Calculated properties

According to HSE06+D3, Br6 In2 Sn1 in #146 has a volume of 34.1 Å³/atom.

At the HSE06 hybrid DFT level, Sr2Cu2ZnO2S2 in I4/mmm shows a volume of 15.9 Å³/atom.

According to DFT (PBEsol), rock-salt LaS has a volume of 24.4 Å³/atom. When it is measured, the volume is 25.08 Å³/atom (diffraction).

According to r2SCAN meta-GGA, Mn2GaC MAX phase in #194 has a volume of 11.3 Å³/atom.